First-principles data

RS-DDH predicts that the cesium strontium niobium oxide CsSr₂Nb₃O₁₀ in #123 has a calculated largest Eg near the Fermi energy of 3.702 eV and a calculated energy separation between the highest filled and lowest empty states of 3.702 eV.
DFT-HSE06 predicts that the (001) surface of YbNiGa in Pnma (11.0 Å film) has a mean density of states in a window of roughly ±0.2 eV centred on EF of 0.491 states/eV per atom.
DFT-PBEsol gives a neutral vacant Zn site (next to 12 Zn) in RhZn₇ intermetallic in #225 (32-site supercell) a mean density of states in a window of roughly ±0.4 eV centred on EF of 0.360 states/eV per atom.
HSEsol predicts that the (100) surface plane of cesium vanadium selenide CsVSe₂ in #15 (10.5 Å thick layer) has a max. atomic spin moment ms of 2.048 μ_B.
r2SCAN+SOC gives B substituting for C (next to 6 Nb) in Nb3WAl2C2 in P3m1 (1 in 8) (remark: doubtful: it includes the strain energy of another functional's geometry) a substitution energy E_sub of 0.38 eV.
PET-MAD-S 1.6 (machine-learned potential) predicts that Al-site Si in Ti₃ZnAl₂ intermetallic in #123 (1 of 18 replaced) has a substitution energy E_sub of -0.40 eV.
DFT-PBEsol gives the (112̄0) surface plane of hafnium gallium carbide Hf₂GaC in #194 (8.1 Å thick layer) a mean density of states in a window of roughly ±0.2 eV centred on EF of 0.711 states/eV per atom.
PBEsol+SOC predicts that Co₃Ni intermetallic in #59 has a calculated energy band gap of 0.00 eV.
mBEEF predicts that Hf substituting for Zr in Zr2AgS4 in I41/amd (1 in 8) (remark: doubtful: it includes the strain energy of another functional's geometry) has a substitution energy E_sub of 0.19 eV.
DFT (LDA) gives a neutral Hg vacancy in Cs2SnHg2Te4 in P-1 (36-atom cell, from the pure elements) (remark: doubtful: it includes the strain energy of another functional's geometry) a formation energy E_f of 0.77 eV.
r2SCAN+D3(BJ) gives the (101̄0) surface plane of Ti₃Nb₃GeSi₂ in #189 (5.9 Å thick layer) a mean density of states in a window of roughly ±0.2 eV centred on EF of 1.150 states/eV per atom.
MGGAC predicts that a neutral vacant C site in Ta₄C₂SiGe in #187 (32-site supercell) has a mean density of states in a window of roughly ±0.4 eV centred on EF of 0.383 states/eV per atom.
DFT-r2SCAN predicts that Sc-site Ti (next to 1 Co, 4 Rh, 6 Sc and 3 Zn) in Sc₄Rh₂CoZn intermetallic in #166 (1 of 16 replaced) has an a of 4.526 Å, a lattice parameter c of 22.30 Å, an average distance from the impurity site to the 14 nearest atoms of 2.936 Å and a relative change in mean atomic volume of -0.773 %.
r2SCAN+rVV10 gives Mn substituting for Rh in Sr3YRhO6 in R-3c (1 in 4) a total magnetization of the cell of 4 μ_B and a max. atomic spin moment ms of 3.418 μ_B.
DFT-PBEsol predicts that Ra2AuO3 in Immm has a bulk elastic modulus of 81 GPa.
DFT (LDA) predicts that the (110) surface of TiMo3 in Fm-3m (6.6 Å film) has a work function of 5.06 eV.
r2SCAN+SOC predicts that N-site C in zirconium titanium nitride ZrTiN in #59 (1 of 8 replaced) has a substitution energy E_sub of 1.72 eV.
PET-OMat-S (machine-learned potential) gives the rhodium nickel germanide Rh₄Ni₃Ge in #139 a lowest optical phonon frequency at Γ (imaginary shown as negative) of 105.7 1/cm.
DFT-HSE06 predicts that Cd3Hg2S5 in Imm2 has an average volume per atom of 25.8 Å^3/atom.
r2SCAN+D3(BJ) gives Ta₄MoSi₃C₈ in #156 a mean density of states in a window of roughly ±0.4 eV centred on EF of 0.401 states/eV per atom.
DFT-PBEsol predicts that the (110) surface of Mn2Fe2PdNi3 in P4/mmm (9.3 Å film) has a work function of 4.58 eV.
DFT-HSE06 predicts that O-site N in barium platinum indium oxide Ba₂PtInO₆ in #225 (1 of 24 replaced) has a mean density of states in a window of roughly ±0.4 eV centred on EF of 0.435 states/eV per atom.
DFT-r2SCAN predicts that W2Ni3IrCo2 in Pm (remark: doubtful: the cells may be in different spin or electronic states, so their differences needn't come from the stated change) has an average volume per atom of 12.0 Å^3/atom.
DFT-HSE06 predicts that a neutral vacant S site in Mo₃S₃Br in #148 (relative to the pure elements, supercell of 28 atoms) (remark: doubtful: it includes the strain energy of another functional's geometry) has a formation energy E_f of 2.83 eV.
DFT-r2SCAN predicts that a neutral Au vacancy (site 2 of 2) in MgAu6In in P-6m2 (24-atom cell) has an average displacement of first-nearest-neighbor atoms away from the defect site of -0.054 Å and a displacement d_max of the most displaced host atom of 0.194 Å.
PET-OMat-S (machine-learned potential) predicts that Ru₂Rh₂NiAl₅ intermetallic in #99 has an isotropic shear modulus μ (Hill approximation) of 104.3 GPa, a Hill-averaged Young's modulus of 263.1 GPa, an elastic constant C11 of 306.2 GPa, an elastic constant C12 of 122.5 GPa, an elastic constant C13 of 117.8 GPa and an elastic constant C33 of 325.2 GPa.
BEEF-vdW gives Zr-site Ag in ZrSiO₄ (zirconium silicate) in #141 (1 of 6 replaced) (remark: doubtful: it includes the strain energy of another functional's geometry) a substitution energy E_sub of 13.96 eV.
HISS gives the (11-20) surface of TiNbMo4Ru2 in R-3m (8.8 Å film) a calculated energy band gap of 0.00 eV.
DFT-HSE06 predicts that the (010) surface plane of Cd₅S₂SeTe₂ in #8 (4.3 Å thick layer) has an electron affinity of 3.33 eV.
optB86b-vdW+U+SOC gives Ag substituting for Co in Ba2UCoO6 in Fm-3m (1 in 4) a total magnetization of the cell of 5.514 μ_B, a max. atomic spin moment ms of 1.605 μ_B and a max. abs. orbital moment on a single atom of 0.283 μ_B.
As measured, K3V5O14 (P31m) has a = 8.68, c = 4.991 Å. DFT-r2SCAN predicts that K₃V₅O₁₄ (potassium pentavanadate) in #157 has an a of 8.645 Å and a lattice parameter c of 5.063 Å.
Experiment gives undoped RbAuCl4 (layered ABX4 type, monoclinic, C2/c) an optical gap of 2.37 eV (powder absorption spectroscopy). M08-SO predicts that Cl-site S (4-fold site) in RbAuCl₄ (rubidium tetrachloroaurate) in #15 (1 of 24 replaced) has a calculated largest Eg near the Fermi energy of 4.998 eV, a calculated energy separation between the highest filled and lowest empty states of 4.998 eV, a total magnetization of the cell of 1 μ_B and a max. atomic spin moment ms of 0.578 μ_B.